DFT results

At the MS-B86bl level, α-tin (Fd-3m) shows an average volume per atom of 35.7 Å³/atom. Measurements on Sn (Fd-3m) find a volume of 34.19 Å³/atom (diffraction). According to PBEsol, YZnGa2 intermetallic (P4/mmm) has a second-order elastic constant C13 of 47.66 GPa, a second-order elastic constant C33 of 152.5 GPa, a second-order elastic constant C44 of 63.40 GPa, an unscreened plasma energy averaged over polarisation directions of 5.605 eV, an ab-plane unscreened plasma frequency of 5.514 eV and a Drude ħω_p (c-axis component) of 5.782 eV.